Simulation summary

defect chalcopyrite mercury gallium selenide; DFT (LDA); computed width of the largest electronic gap close to E_F 0.903 eV; computed E_gap (HOMO-LUMO) 0.903 eV; vs measured: band gap 1.95 eV (300 K, unpolarized, optical absorption)
Sc2TiSiO7 (space group Cm); PBE0; computed width of the largest electronic gap close to E_F 6.724 eV; computed E_gap (HOMO-LUMO) 6.724 eV
rhombohedral ordered Mg₀.₅Zn₀.₅O (space group R3̄m), neutral zinc vacancy (V_Zn), cell size N_atoms = 28; HSEsol; computed width of the largest electronic gap close to E_F 4.123 eV; computed E_gap (HOMO-LUMO) 0.000 eV; net μ_spin per cell 1.997 μB; maximum local spin moment 0.195 μB; vs measured: Mg0.5Zn0.5O (alloy): band gap 4.5 eV (film)
rhombohedral Be₂CsBO₃F₂ (space group R32), substitutional germanium impurity at the boron site (Ge_B), 1 out of 4; DFT (PBEsol); computed width of the largest electronic gap close to E_F 3.281 eV; computed E_gap (HOMO-LUMO) 0.957 eV; vs measured: undoped Be2CsBO3F2 (R32): optical gap 8.23 eV (UV absorption edge)
triclinic KRbAs₂F₁₂ (space group P1̄), substitutional antimony impurity at the arsenic site (Sb_As), 1 out of 4; DFT (PBE); computed width of the largest electronic gap close to E_F 4.966 eV; computed E_gap (HOMO-LUMO) 4.966 eV
cubic ordered Mg₀.₇₅Zn₀.₂₅O (space group Pm3̄m); HSE06@PBE; computed width of the largest electronic gap close to E_F 3.991 eV; computed E_gap (HOMO-LUMO) 3.991 eV
monoclinic Zn₃Cd₅S₄Se₄ (space group Cm); DFT (LDA); computed width of the largest electronic gap close to E_F 0.503 eV; computed E_gap (HOMO-LUMO) 0.503 eV
monoclinic gallium aluminum nitride Ga₅AlN₆ (space group Cm), neutral interstitial copper (Cuᵢ), cell size N_atoms = 36; DFT (r2SCAN); computed width of the largest electronic gap close to E_F 2.041 eV; computed E_gap (HOMO-LUMO) 0.000 eV
alpha-tungsten trioxide (space group P4/nmm), neutral oxygen self-interstitial (Oᵢ), cell size N_atoms = 32; DFT (LDA) (remark: doubtful: the moment doesn't fit the electron count, so bands are partly filled on this k-mesh); computed width of the largest electronic gap close to E_F 0.227 eV; computed E_gap (HOMO-LUMO) 0.000 eV; vs measured: undoped WO3 (P21/c): band gap 2.7 eV
Ge5Si (space group P3m1), neutral Si-on-Ge antisite (site 2 of 5), 24-atom cell; HSE06@PBE (remark: doubtful: the step to a band edge, which was taken from another method's bands, may not hold here); computed width of the largest electronic gap close to E_F 0.975 eV; computed E_gap (HOMO-LUMO) 0.975 eV
CaSeO4 (space group I41/a); HSE06@PBE; computed width of the largest electronic gap close to E_F 5.494 eV; computed E_gap (HOMO-LUMO) 5.494 eV
hexagonal indium aluminum oxide InAlO₃ (space group P6₃/mmc), neutral aluminum-on-indium antisite defect (Al_In), cell size N_atoms = 40; B3LYP; computed width of the largest electronic gap close to E_F 4.343 eV; computed E_gap (HOMO-LUMO) 4.343 eV
orthorhombic barium bromide, neutral barium self-interstitial (Baᵢ), cell size N_atoms = 24; DFT (r2SCAN); computed width of the largest electronic gap close to E_F 4.389 eV; computed E_gap (HOMO-LUMO) 0.218 eV
orthorhombic ordered Hf₀.₂₅Ti₀.₇₅O₂ (space group C222), substitutional indium impurity at the titanium site (In_Ti) (site 1 of 2), 1 out of 9; hybrid DFT (HSE06); computed width of the largest electronic gap close to E_F 2.323 eV; computed E_gap (HOMO-LUMO) 1.525 eV; net μ_spin per cell 1 μB; maximum local spin moment 0.659 μB
xenotime-type lanthanum phosphate; PW91; computed width of the largest electronic gap close to E_F 4.650 eV; computed E_gap (HOMO-LUMO) 4.650 eV; vs measured: LaPO4 (P21/c): band gap 8.7 eV
argutite (germanium dioxide), substitutional phosphorus impurity at the oxygen site (P_O), 1 out of 16; HSEsol (remark: doubtful: the step to a band edge, which was taken from another method's bands, may not hold here); computed width of the largest electronic gap close to E_F 0.901 eV; computed E_gap (HOMO-LUMO) 0.901 eV; vs measured: undoped GeO2 (rutile, P42/mnm): band gap 4.68 eV (10 K, optical absorption)
tetragonal Zr₃GeO₈ (space group I4̄2m), substitutional lutetium impurity at the zirconium site (Lu_Zr) (4-fold site), 1 out of 6; DFT (r2SCAN); computed width of the largest electronic gap close to E_F 4.444 eV; computed E_gap (HOMO-LUMO) 0.000 eV
ZrTiO4 (space group Pmma); HSE03; computed width of the largest electronic gap close to E_F 3.292 eV; computed E_gap (HOMO-LUMO) 3.292 eV; vs measured: ZrTiO4 (alloy, Pbcn): band gap 3.65 eV (diffuse reflectance at room temperature)
trigonal GaInSSe (space group P3m1), substitutional lead impurity at the gallium site (Pb_Ga) (next to 1 Ga and 3 S), 1 out of 8; PBE+D3(BJ); computed width of the largest electronic gap close to E_F 0.211 eV
B3 aluminum phosphide, neutral aluminum vacancy (V_Al), cell size N_atoms = 54; PBE0 (remark: doubtful: the step to a band edge, which was taken from another method's bands, may not hold here); computed width of the largest electronic gap close to E_F 1.781 eV; computed E_gap (HOMO-LUMO) 1.781 eV; vs measured: undoped AlP (zinc blende, F-43m): band gap 2.43 eV (298 K)
Al4SeS3 (space group P3m1), Cl substituting for Se, 1 in 4; HSEsol (remark: doubtful); computed width of the largest electronic gap close to E_F 1.215 eV; net μ_spin per cell 0.500 μB; maximum local spin moment 0.010 μB
BaSi2 (space group Pnma); hybrid DFT (HSE06); computed width of the largest electronic gap close to E_F 1.146 eV; computed E_gap (HOMO-LUMO) 1.146 eV; vs measured: band gap 1.3 eV (orthorhombic, BaSi2 type, 300 K, indirect; one of two listed values)
Na2Cd3S4 (space group P-43m); DFT (PBEsol); computed width of the largest electronic gap close to E_F 1.347 eV; computed E_gap (HOMO-LUMO) 1.347 eV
orthorhombic LaAs₃O₉ (space group C222₁), neutral oxygen vacancy (V_O) (site 5 of 5), cell size N_atoms = 26; BLYP; computed width of the largest electronic gap close to E_F 2.853 eV; computed E_gap (HOMO-LUMO) 2.853 eV
monoclinic selenium monosulfide (space group C2), neutral sulfur-on-selenium antisite defect (S_Se) (site 1 of 2), cell size N_atoms = 24; DFT (PBEsol); computed width of the largest electronic gap close to E_F 0.990 eV; computed E_gap (HOMO-LUMO) 0.990 eV
GaAl3O6 (space group Cm), neutral O vacancy (site 1 of 6), 30-atom cell; DFT (r2SCAN); computed width of the largest electronic gap close to E_F 3.731 eV; computed E_gap (HOMO-LUMO) 3.731 eV; vs measured: GaAl3O6 (alloy, R-3c): band gap 7.88 eV (film, XPS energy-loss onset)
Ga2SeS, sheet; HSE06@PBE; computed width of the largest electronic gap close to E_F 3.048 eV; computed E_gap (HOMO-LUMO) 3.048 eV
BaTiO3 (space group Amm2), under +0.5% of biaxial strain in the (001) plane; HSEsol; computed width of the largest electronic gap close to E_F 3.808 eV; computed E_gap (HOMO-LUMO) 3.808 eV; vs measured: unstrained BaTiO3 (P4mm): band gap 3.4 eV
PbFCl-type zirconium oxysulfide; DFT (r2SCAN); computed width of the largest electronic gap close to E_F 1.187 eV; computed E_gap (HOMO-LUMO) 1.187 eV
Sn2SeS3 (space group P-3m1); HSE06@PBE; computed width of the largest electronic gap close to E_F 1.837 eV; computed E_gap (HOMO-LUMO) 1.837 eV
monoclinic aluminum tantalum niobium oxide Al₂TaNbO₈ (space group Cm), neutral oxygen vacancy (V_O) (site 4 of 8), cell size N_atoms = 36; DFT (LDA); computed width of the largest electronic gap close to E_F 2.561 eV; computed E_gap (HOMO-LUMO) 0.790 eV
orthorhombic Mg₄S₂SeTe (space group Imma), substitutional arsenic impurity at the sulfur site (As_S) (site 1 of 2), 1 out of 8; hybrid DFT (HSE06) (remark: doubtful: the moment doesn't fit the electron count, so bands are partly filled on this k-mesh); computed width of the largest electronic gap close to E_F 0.894 eV; computed E_gap (HOMO-LUMO) 0.000 eV; net μ_spin per cell 0.500 μB; maximum local spin moment 0.144 μB